DFT results

We ran DFT-r2SCAN on LiLuHfTe4 in P2/m and found that its ΔE_f is -1.24 eV atom⁻¹.
When CaMg₂N₂ (calcium magnesium nitride) in P3̄m1, #164 is calculated with vdW-DF3-opt2, the mean atomic volume is 13.1 Å^3/atom.
When K₃Au₂C₂N₂ in C2/m, #12 is calculated with DFT-r2SCAN, the mean atomic volume is 24.9 Å^3/atom.
We ran r²SCAN+D4 on SbI₃Cl₈ in P1̄, #2 and found that its calculated density is 3.39 g cm⁻³ and its decomposition energy (negative if stable) is -14 meV atom⁻¹.
When D022 zirconium trialuminide is calculated with DFT-r2SCAN, the ΔE_f is -0.49 eV atom⁻¹. As measured, ZrAl3 (D023 tetragonal (tI16), I4/mmm) has a formation enthalpy of -206.4 kJ/mol (298 K, solution calorimetry in liquid Al).
When YAgSn2 in I4/mcm is calculated with DFT-r2SCAN, the mean atomic volume is 23.6 Å^3/atom.
We ran DFT-r2SCAN on ZnCa₂N₂ in I4/mmm, #139 and found that its energy separation to the next band at the valence band maximum is 0.00 eV, its minimum energy separation to the next conduction band for states near the CBM is 2.87 eV, its minimum splitting between the top two valence bands near the VBM is 0.00 eV and its average effective mass of the heavier carrier is 1.24 m₀.
We ran DFT-r2SCAN on InTlO₂ in R3̄m, #166 and found that its energy separation to the next band at the valence band maximum is 1.02 eV, its minimum energy separation to the next conduction band for states near the CBM is 4.91 eV, its minimum splitting between the top two valence bands near the VBM is 0.89 eV, its magnitude of the exchange splitting of the conduction band edge is 0.00 eV and its depth of the highest opposite-spin valence state below the valence band maximum is 0.00 eV.
We ran r²SCAN+U+rVV10 on V₂O₅ (vanadium(V) oxide) in P4/n, #85 and found that its ΔE_f is -2.27 eV atom⁻¹. In experiments on V2O5 (Pmmn), the formation enthalpy is -1562 kJ/mol, or -2.313 eV/atom (298 K).
When ZnLiSiPN₄ in I4̄, #82 is calculated with r²SCAN+rVV10, the calculated density is 4.04 g cm⁻³, the decomposition energy (negative if stable) is 12 meV atom⁻¹ and the cohesive energy of the solid is 4.86 eV atom⁻¹.
When K3OBr in Pm-3m is calculated with DFT-HSE06, the calculated smallest valence-to-conduction band separation at the same k-point is 2.20 eV.
We ran DFT-r2SCAN on SrBa₂Si in Pnma, #62 and found that its ΔE_f is -0.27 eV atom⁻¹.
When CeLi₂P₂ in P3̄m1, #164 (temperature: 600, doping: 21) is calculated with a relaxation time of 10 fs in r²SCAN with spin-orbit coupling, the (S²σ)_max for electron doping (CRTA, τ = 10 fs, T = 600 K) is 6.1 μW/(cm K²) and the peak thermoelectric power factor (PF) for holes at 600 K with a constant relaxation time of 10 fs is 86.1 μW/(cm K²).
When Ti5Mo9P7 in P-6 is calculated with DFT-PBEsol, the mean atomic volume is 14.4 Å^3/atom.
When ScSiB in I4₁md, #109 is calculated with DFT-PBEsol, the net spin moment is 0.00 Bohr magnetons per atom.
We ran DFT-r2SCAN on Mg₂BaSe₃ in Cmc2₁, #36 and found that its calculated VBM–CBM gap is 3.09 eV.
We ran DFT-HSE06 on TiSrCl₆ in P1̄, #2 and found that its calculated smallest valence-to-conduction band separation at the same k-point is 3.56 eV.
When MoGeSi in P4/nmm is calculated with DFT-r2SCAN, the calculated density is 7.26 g cm⁻³, the cohesive energy of the solid is 5.04 eV atom⁻¹ and the N(E_F) is 0.117 per eV per atom.
When NbMoO₆H in P1, #1 is calculated with r²SCAN, static, by perturbation theory, the static powder SHG coefficient is 23.53 pm/V and the directional maximum of static d_SHG for like polarizations is 40.46 pm/V.
When SnNa₂TeO₆ in R3̄, #148 is calculated with a calculation of effective masses (r²SCAN on HSE06's structure, without spin-orbit coupling), the minimum eigenvalue of the hole effective-mass tensor is 1.88 m₀, the largest principal effective mass of holes is 4.41 m₀, the energy separation to the next band at the valence band maximum is 0.00 eV, the smallest r2SCAN-calculated vertical energy difference between the electron band and the next band near the CB edge is 5.00 eV and the minimum splitting between the top two valence bands near the VBM is 0.00 eV.
When Zr₅SiBi₃ in P6₃/mcm, #193 is calculated with r²SCAN+rVV10, the mean atomic volume is 21.9 Å^3/atom.
We ran DFT-r2SCAN on Rb₂SbSiF₉ in R3m, #160 and found that its calculated density is 4.07 g cm⁻³, its decomposition energy (negative if stable) is 46 meV atom⁻¹ and its cohesive energy of the solid is 4.36 eV atom⁻¹.
We ran DFT-r2SCAN on AlTlO₂ in I4̄2d, #122 and found that its CBM effective mass is 0.60 m₀.
We ran r²SCAN+rVV10 on Nb₂IrAg₃S₆ in R3̄m, #166 and found that its m*_DOS,e is 4.22 m₀, its smallest principal value of the conduction-band effective mass tensor is 0.37 m₀, its heaviest principal electron mass is 0.65 m₀, its energy of the next band above the CBM at the same k-point, relative to the CBM is 0.77 eV, its m*_DOS,h is 2.12 m₀ and its minimum eigenvalue of the hole effective-mass tensor is 0.43 m₀.
We ran r²SCAN, from the optical spectrum on L12 Co₃Ti in Pm3̄m, #221 (wavelength: 633, thickness: 10) and found that its plasma frequency ω_p of the free electrons is 4.65 eV.
When CuKTe₂ in P4/mbm, #127 is calculated with r²SCAN+rVV10, the lowest optical phonon frequency at Γ is 24 cm⁻¹ and the highest zone-centre vibrational frequency including the LO shift is 250 cm⁻¹.
When Nb₂K₂Si₃O₁₂ in P2₁3, #198 is calculated with DFT-PBEsol, the mean atomic volume is 13.9 Å^3/atom.
When HfBeF₆ in Cmcm, #63 is calculated with r²SCAN, of the electrons alone, at long wavelengths, the RI is 1.428 and the double refraction is 0.056.
We ran DFT-PBEsol on Tc₂Y₃Ge₃ in Cmcm, #63 and found that its ΔE_f is -0.67 eV atom⁻¹.
We ran r²SCAN+rVV10 on LaICl₂ in P2₁/m, #11 and found that its mean atomic volume is 29.5 Å^3/atom.
When Al₂MgTe₄ in I4̄2m, #121 is calculated with r²SCAN+rVV10, the net spin moment is 0.00 Bohr magnetons per atom.
When InNi₄Li in F4̄3m, #216 is calculated with a learned potential, Reuss's bound at 300 K, on a structure that the potential relaxed and DFT didn't, the bulk modulus in the Reuss approximation at 300 K computed with a machine-learned force field is 122.2 GPa.